DFT (PBEsol) gives C6 Ta5 Zr1 [#164] ((0001) in-plane biaxial strain of -3%) a near-Fermi-level density of states (DOS, window half-width ≈ 0.4 eV) of 0.300 states/eV per atom. In experiments on unstrained MgF2 (P42/mnm), the band gap is 12.2 eV. GW (G0W0@PBE) predicts that rutile MgF2 [P42/mnm] (-0.8% biaxial strain in the (001) plane) has a theoretical band gap of 11.21 eV. DFT (PBEsol) gives Co1 P1 Zr1 [#216] a volume per atom of 14.9 Å^3/atom. DFT (PBEsol) gives B4 La2 Pt3 Ru3 [#191] ((10-10) in-plane biaxial strain of -1%) a unit-cell edge length c of 5.821 Å, a density ρ of 12.28 g/cm3, an average distance from each atom to its closest neighbor of 2.287 Å, a shortest La–X distance (X in the first shell) of 2.818 Å, a distance from La to its farthest first-shell neighbor of 3.336 Å and an ε<sub>⊥</sub> (normal to the (10-10) plane) of 1.093 %. DFT (PBEsol) gives Al1 In4 P2 Sb3 [#160] a volume per atom of 29.7 Å^3/atom. AM05 gives Na2 Nb1 O6 Ta1 [#83] (+3% biaxial strain parallel to (001), zero out-of-plane strain) a theoretical band gap of 1.70 eV. PET-MAD-S 1.6 (machine-learned potential) predicts that C1 Ge2 Si1 [#115] ((100) in-plane biaxial strain of +1%) has a volume per atom of 16.6 Å^3/atom. r2SCAN+D3(BJ) gives Bi2 Li2 O3 S1 [#44] a theoretical direct band gap of 2.062 eV. DFT (PBEsol) predicts that Al1 In2 N3 [#44] (under uniaxial strain of -3.6% in the [001] direction) (remark: without LO-TO splitting) has a maximum zone-center phonon frequency (no LO-TO splitting) of 675 cm⁻¹. r2SCAN meta-GGA gives Al1 As4 Ga2 In1 [#6] a direction-averaged hole mass m<sub>h</sub> (harmonic mean) of 0.149 m_0. HSE06 hybrid DFT predicts that a sheet of HfS2 has an electron affinity χ of 4.86 eV. DFT (PBE) gives Al2 Ga1 O6 Sc1 [#146] a theoretical direct band gap of 4.673 eV. DFT (PBEsol) predicts that Ba2SnTiO6 [P4/mmm] (+0.5% biaxial strain in the (110) plane) has a theoretical band gap of 1.85 eV. r2SCAN meta-GGA gives Mo2 Rh3 [#164] a theoretical band gap of 0.00 eV. Measurements on unstrained SrTaNO2 (I4/mcm) find an optical gap of 2.1 eV (powder, diffuse reflectance onset). HSE06+D3(BJ) predicts that perovskite SrTaNO2 [I4/mcm] (+4.5% biaxial strain in the (100) plane) has a theoretical band gap of 1.85 eV. When YNbO4 (M fergusonite (monoclinic), C2/c) is measured, the highest zone-centre phonon is 815 cm⁻¹ (powder, Raman-active modes only, Raman spectroscopy). DFT (PBEsol) predicts that YNbO4 [Cmmm] (remark: without LO-TO splitting) has a maximum zone-center phonon frequency (no LO-TO splitting) of 785 cm⁻¹. DFT (PBEsol) predicts that PbGe9 [R3m] has a near-Fermi-level density of states (DOS, window half-width ≈ 0.2 eV) of 0.090 states/eV per atom. r2SCAN meta-GGA predicts that C1 Si3 Sn2 [#156] ((0001) in-plane biaxial strain of +4.5%) has a lattice parameter a of 4.053 Å, a unit-cell edge length c of 9.493 Å, a density ρ of 4.103 g/cm3, an average distance from each atom to its closest neighbor of 2.241 Å, a shortest C–X distance (X in the first shell) of 1.894 Å and a distance from C to its farthest first-shell neighbor of 1.894 Å. Experimentally, Ti2O3 (R-3c) has a density of 4.49 g/cm³ (corundum) and a = 5.148, c = 13.63 Å (corundum type). r2SCAN meta-GGA gives tistarite (Ti<sub>2</sub>O<sub>3</sub>) a density ρ of 4.601 g/cm3, an average distance from each atom to its closest neighbor of 2.015 Å, a lattice parameter a of 5.103 Å, a unit-cell edge length c of 13.80 Å and a ⟨d⟩ from the Ti site to its 3 NNs of 2.015 Å. Experiment gives unstrained Cu2 Ge1 Pb1 S4 (P31) a smallest direct gap of 1.78 eV (powder, diffuse reflectance). HSE06 hybrid DFT gives Cu2 Ge1 Pb1 S4 [#82] (+2.4% biaxial strain parallel to (001), zero out-of-plane strain) a theoretical direct band gap of 2.021 eV. Measurements on Au1 Ga1 Li2 (F-43m) at ambient pressure find a volume of 14.81 Å³/atom (diffraction). r2SCAN meta-GGA gives Au1 Ga1 Li2 [#216] (at 15 gigapascals) a volume per atom of 12.6 Å^3/atom. DFT (PBE) predicts that Al1 Ga2 P3 [#44] has a volume per atom of 21.0 Å^3/atom. MACE-MPA-0 (machine-learned potential) predicts that Nb2Se5 [Pbam] (remark: without LO-TO splitting) has a maximum zone-center phonon frequency (no LO-TO splitting) of 235 cm⁻¹. PET-OMAD-S (machine-learned potential) gives Ge2ScSb3Te4Se4 [Cm] a ΔE<sub>f</sub> of -0.29 eV per atom. When C (Fd-3m) is measured, the Poisson's ratio is 0.07 (diamond, 298 K), the Vickers hardness is 100 GPa (diamond, nominal value), the longitudinal speed of sound is 18000 m/s (diamond, average value), the transverse speed of sound is 12.8 km/s (diamond) and the Debye temperature is 2230 K (diamond, low-temperature value). DFT (PBEsol) predicts that diamond (C) has a Poisson's ratio (Voigt–Reuss–Hill average) of 0.080, a Vickers hardness predicted by an empirical model of 79.43 GPa, a longitudinal wave speed c<sub>L</sub> in a polycrystal of 18.02 km s⁻¹, an isotropic aggregate V<sub>S</sub> of 12.18 km s⁻¹ and a Debye characteristic temperature from elastic data of 2225 K. In the lab, Fe3O4 (magnetite, Fd-3m) shows a Debye temperature of 633 K (from elastic constants). DFT (PBEsol) gives Fe3O4 [F-43m] a Debye characteristic temperature from elastic data of 475.3 K. PET-MAD-S 1.6 (machine-learned potential) gives Al1 Ga5 N6 [#157] a ΔE<sub>f</sub> of -0.84 eV per atom. LAK predicts that NbPO5 [C2/c] has an electron band mass of 0.94 m_0. DFT (PBE) gives WMoO6 [Pmm2] (+3% uniaxial strain along [100], other dimensions held) a theoretical band gap of 0.17 eV. DFT (PBEsol) predicts that Ca1 Ge3 S2 Se2 [#123] (in the CaSn<sub>3</sub>Se<sub>2</sub>S<sub>2</sub> lattice) (remark: doubtful: the gap is so narrow that the bands may be inverted) has an electron band mass of 0.15 m_0. DFT (PBE) predicts that N2 Ru1 Zr1 [#166] ((0001) in-plane biaxial strain of -1%) (remark: without LO-TO splitting) has a maximum zone-center phonon frequency (no LO-TO splitting) of 585 cm⁻¹. PET-OMAD-S (machine-learned potential) gives Al1 In5 N6 [#146] a ΔE<sub>f</sub> of -0.24 eV per atom.